Computed values

We ran PBEsol+DMFT on TaNbW2 in Fm-3m and found that its calculated E_gap is 0.00 eV.
We ran PET-OMAD-S (machine-learned potential) on CaLaPb6 in #225 and found that its GH is 13.28 GPa, its Young's modulus E in the Hill approximation is 35.96 GPa, its largest normal-mode wavenumber at the simulation cell's Brillouin-zone center is 135.2 cm^-1, its ΔH_mix relative to LaPb3 (Pm-3m) and CaPb3 (Pm-3m) is -2.897 meV per atom, its Poisson's ratio from the Hill-averaged bulk and shear moduli is 0.353 and its speed of sound (longitudinal, polycrystalline) is 2.411 km/s.
We ran HSE06 on W2VC2Si in #38 and found that its DOS near EF (about ±0.2 eV) is 0.362 states/eV per atom.
We ran PBEsol on VNb in Cmmm (remark: without LO-TO splitting) and found that its ω_max(Γ) is 228 cm^-1.
We ran r2SCAN on CdS in #160 (remark: without LO-TO splitting) and found that its ω_max(Γ) is 296 cm^-1. Experiment gives CdS (F-43m) a highest zone-centre phonon of 246 cm⁻¹ (film, 4.1 nm, 100 K, in situ resonant Raman).
We ran SOGGA on ZnLa2N2 in #139 and found that its DOS near EF (about ±0.2 eV) is 0.373 states/eV per atom.
When HfAgCuIn in F-43m is calculated with r2SCAN, the DOS near EF (about ±0.2 eV) is 0.322 states/eV per atom, the average band velocity magnitude at EF is 7.552 10⁵ m/s, the unscreened plasma energy averaged over polarisation directions is 5.384 eV and the (ρλ)_avg over directions is 13.31 10⁻¹⁶ Ω m².
We ran r2SCAN on ordered ZnS0.25Se0.5Te0.25 in #25 and found that its formation enthalpy is -0.78 eV per atom.
We ran PBEsol on LaScS2 in #123 and found that its DOS near EF (about ±0.2 eV) is 0.635 states/eV per atom, its average band velocity magnitude at EF is 5.678 10⁵ m/s, its GH is 39.50 GPa, its Young's modulus E in the Hill approximation is 103.8 GPa, its C11 is 143.8 GPa and its C12 is 108.6 GPa.
When SrSbBiO6 in #149 (+3% strain along [11-20], no Poisson relaxation) is calculated with r2SCAN, the E_strain is 8.594 meV per atom and the uniaxial stress σ (positive in tension) is 5.909 GPa.
When stannite-type Cu2FeGeSe4 is calculated with AM05+SOC, the DOS near EF (about ±0.4 eV) is 0.412 states/eV per atom, the largest single-site spin moment (m_max) is 3.123 μB and the highest atom-resolved orbital moment mL in absolute value is 0.075 μB.
When ordered Sn0.25Si0.375Ge0.375 in #8 is calculated with PBEsol, the bulk modulus is 68 GPa.
We ran HSE06 on Ti3Rh2Ag in #123 and found that its spin polarization near EF is 10.22 % and its largest single-site spin moment (m_max) is 1.037 μB.
We ran GW (G₀W₀@r2SCAN) on Cd3ZnS3Te in R3m and found that its calculated E_gap is 1.85 eV.
We ran HISS on CaMg2VO4 in #65 (remark: not the ground state) and found that its total magnetic moment per atom is 0.38 μB per atom.
When Ta2NbC2N in #8 is calculated with PBEsol, the bulk modulus is 317 GPa.